In2Se (space group P-3m1, No. 164), -1.5% isotropic strain within the (11-20) plane by r2SCAN → density of states within about 0.2 eV of the Fermi level 0.291 states/eV per atom, mean Fermi velocity 8.457 10⁵ m/s, energy relative to the unstrained cell 2.566 meV/atom, mean in-plane stress, positive in tension -1.033 GPa
Cd2Hg2SeTe3 (space group R3m, No. 160) by HSE06 (remark: doubtful: the gap is so narrow that the bands may be inverted) → mean electron effective mass 0.03 m_e
LaTi2Ga2 (space group I4/mmm, No. 139) by PBEsol → net magnetic moment 0.29 μB/atom
Cu2GaAlOSe3 (space group P1) by r2SCANh → calculated band gap 1.21 eV
Ag2CdGeCl6 (space group R3, No. 146) by WC → mean electron effective mass 0.99 m_e
SrPtCu4 (space group P-6m2, No. 187) by PET-OMAD-S (machine-learned potential) (remark: without LO-TO splitting) → highest zone-center phonon frequency 234 cm-1
Ba3Mg2Cu2Bi4 (space group P-3m1, No. 164) by HSE06 → density 6.632 g/cm³, mean distance to the nearest neighbour 3.053 Å, lattice constant a 4.806 Å, lattice constant c 17.82 Å, mean distance from the Bi site to its first shell of neighbours 2.870 Å
Mn2RhGe (space group P4/mmm) by r2SCAN → calculated band gap 0.00 eV
Rb2InBiI6 (space group R3, No. 146), under an applied pressure of 1 GPa by r2SCAN (remark: without LO-TO splitting) → highest zone-center phonon frequency 117 cm-1
ZnAl2TiO6 (space group R3) by LDA → formation energy -3.02 eV/atom
Ti4PN2S (space group P-6m2, No. 187) by r2SCAN → resistivity from phonons at 300 K (in the basal plane) 23.23 μΩ cm, resistivity from phonons at 300 K (along c) 26.18 μΩ cm, electron-phonon coupling constant λ 0.361, electrons' mean free path at 300 K 6.385 nm
FrCs3Br4 (space group Cmmm, No. 65) by PBEsol (remark: without LO-TO splitting) → highest zone-center phonon frequency 84 cm-1
Cs6Au2IBr3 (space group C2) by DD-r2SCANH → calculated band gap 5.12 eV
GeSi3 (space group Pmmn) by HSE06 (remark: without LO-TO splitting) → highest zone-center phonon frequency 515 cm-1; vs expt.: Si0.75Ge0.25 (diamond-type random alloy, Fd-3m): highest zone-centre phonon = 502 cm⁻¹ (film, 300 K, Raman scattering)
K2GaH5 (space group P4/mmm), on the lattice of K2AlH5 by HISS → calculated band gap 2.49 eV
AlTaO4 (space group C2/m, No. 12) by BEEF-vdW → calculated smallest direct gap 4.441 eV